Simulation summary

* Ba2TbSbO6 [Fm-3m]: DFT-PBEsol lattice constant a 8.431 Å, density 7.218 g/cm³, mean distance to the nearest neighbour 2.216 Å [measured: a = 8.452 Å (diffraction)]
* K2CdTiO4 [I-4]: DFT-r2SCAN lattice constant a 5.907 Å, lattice constant c 7.943 Å, density 3.625 g/cm³, mean distance to the nearest neighbour 2.094 Å